DFT results

compound	symmetry	method	result	observed
IrBi3S6	P2_1/m	DFT-HSE06	computed smallest direct gap 1.63 eV; computed band gap including spin-orbit coupling 1.12 eV; computed direct gap Eg,dir with spin-orbit coupling included 1.20 eV	-
VK2Br6	C2/m	DFT-HSE06	computed smallest direct gap 1.67 eV	-
CuCmO2	R-3m	DFT-HSE06	computed smallest direct gap 3.92 eV; computed band gap including spin-orbit coupling 3.47 eV	-
SrCdO2H2Cl2	P3m1	DFT-HSE06	computed smallest direct gap 4.92 eV; computed band gap including spin-orbit coupling 4.74 eV	-
tetragonal RbCrF3 perovskite	I4/mcm	DFT-HSE06	computed smallest direct gap 4.00 eV	-
Rb2TeSe2	Cmc2_1	GW (G0W0 from r2SCAN)	computed smallest direct gap 1.94 eV; VBM quasiparticle weight Z 0.74; QP weight at the CBM 0.76; computed band gap including spin-orbit coupling 1.81 eV; computed direct gap Eg,dir with spin-orbit coupling included 1.89 eV	-
AgOF2	C2	DFT-HSE06	computed smallest direct gap 2.51 eV	-
K6Sn3As5	Pmmn	r2SCAN+rVV10	computed smallest direct gap 0.93 eV; computed band gap including spin-orbit coupling 0.92 eV	-
C6H7NO6S2	P-1	DFT-HSE06	computed smallest direct gap 4.98 eV; computed band gap including spin-orbit coupling 4.97 eV	-
Pu4CaO12	C2/m	DFT-HSE06	computed smallest direct gap 2.11 eV	-
dicalcium diphosphate (Ca2P2O7)	C2/m	DFT-HSE06	computed smallest direct gap 7.42 eV; computed band gap including spin-orbit coupling 7.18 eV	Ca2P2O7 (phase not stated): optical gap = 8.3 eV
scandium oxide fluoride (ScOF)	P4_12_12	DFT-HSE06	computed smallest direct gap 6.14 eV; computed band gap including spin-orbit coupling 6.14 eV	-
thiospinel Rh4FeCuS8	-	DFT-HSE06	computed smallest direct gap 1.31 eV	-
HfGeTe4	Cmc2_1	GW (G0W0 from r2SCAN)	computed smallest direct gap 0.93 eV; VBM quasiparticle weight Z 0.76; QP weight at the CBM 0.76; computed band gap including spin-orbit coupling 0.74 eV; computed direct gap Eg,dir with spin-orbit coupling included 0.82 eV	band gap = 0.6 eV (UV-vis-NIR absorption)
WCuLi4O6	C2	DFT-r2SCAN	computed smallest direct gap 1.04 eV; computed band gap including spin-orbit coupling 1.01 eV	-
Li2ScPuS4	P2/m	DFT-r2SCAN	computed smallest direct gap 0.60 eV; computed band gap including spin-orbit coupling 0.29 eV	-
Sn2MnBaF8	P-1	DFT-HSE06	computed smallest direct gap 4.61 eV; computed band gap including spin-orbit coupling 4.50 eV	-
Be2Ag2RbF7	R32	DFT-r2SCAN	computed smallest direct gap 2.94 eV	-
Na3Ca2NbS6	C2/m	DFT-HSE06	computed smallest direct gap 2.09 eV; computed band gap including spin-orbit coupling 1.90 eV	-
V2ZrMgO6	P1	DFT-HSE06	computed smallest direct gap 2.94 eV	-
ZrNa3F8	Cmcm	DFT-r2SCAN	computed smallest direct gap 2.43 eV	-
PKU-5 (Al4B6O15)	-	GW (G0W0 from r2SCAN)	computed smallest direct gap 9.58 eV; VBM quasiparticle weight Z 0.82; QP weight at the CBM 0.88	-
CuSrF4	Cmc2_1	r2SCAN+U	computed smallest direct gap 2.88 eV	-
PaHICl	R3m	DFT-HSE06	computed smallest direct gap 0.28 eV	-